Calculations on WZrRuN3 (P-6) with PET-OMat-S (machine-learned potential) yield a lowest zone-centre optic mode frequency (negative when imaginary) of -155.7 1/cm.

With GFN1-xTB (tight binding), we obtain for SiC (P3m1) a Hill shear modulus of 135.3 GPa, an isotropic Young's modulus in the Voigt–Reuss–Hill (VRH) scheme of 332.4 GPa, a C11 of 403.1 GPa, a C12 of 120.6 GPa and a C13 of 83.95 GPa. Measurements on SiC (phase not stated) find a shear modulus of 183 GPa (ceramic, pressureless sintered, density 3163 kg/m3). Measurements on SiC (α, P63mc) find a Young's modulus of 400 GPa (ceramic, sintered).

Calculations on BaHg2SnSe4 (I222) with HSE06@PBE (remark: doubtful: the step to a band edge, which was taken from another method's bands, may not hold here) yield a calculated energy gap of 0.5 eV.

With revTPSS, we obtain for Pd2GeBi (Cm) an electronic DOS in a window of about ±0.2 eV centered on the Fermi energy of 0.352 states/eV per atom.

With PBE, we obtain for cubic perovskite SrVO3 ((111) biaxial strain, ε = +1%) an electronic DOS in a window of about ±0.2 eV centered on the Fermi energy of 0.317 states/eV per atom and a maximum local spin moment of 0.000 Bohr magnetons.

With PBE, we obtain for TiPtCuAl3 (Amm2) an electronic DOS in a window of about ±0.2 eV centered on the Fermi energy of 0.462 states/eV per atom.

With SCAN, we obtain for NaCl-type GaN (at a pressure of 10 GPa) an atomic volume of 9 Å3/atom. Experimentally, GaN (P63mc) at ambient pressure has a volume of 11.52 Å³/atom (diffraction).

With PBEsol, we obtain for LaLuAl2O6 (P4/mmm) a calculated energy gap of 3.1 eV.

With r2SCAN, we obtain for SnSi2CGe2 (I-4m2) (-1.6% biaxial strain in the (001) plane) (remark: doubtful) an electronic DOS in a window of about ±0.2 eV centered on the Fermi energy of 0.263 states/eV per atom and a ΔE vs. the undeformed cell of 4.646 meV atom⁻¹.

Calculations on BaSrZr2O6 (Pmm2) (-2% uniaxial strain along [100]) with PBEsol (remark: doubtful) yield a directional harmonic mean hole mass ⟨1/mh*⟩⁻¹ of 1.423 mₑ.

With TASK, we obtain for Sn2SbS2I3 (Cmc21) a calculated minimum direct band gap of 1.386 eV. Experiment gives Sn2SbS2I3 (Cmcm) a band gap of 1.5 eV (photoconductivity).

With HSE06@PBE, we obtain for GaInO3 (R32) a calculated energy gap of 3.2 eV. Experiment gives GaInO3 (β-Ga2O3 type, C2/m) a band gap of 3.3 eV (approximate).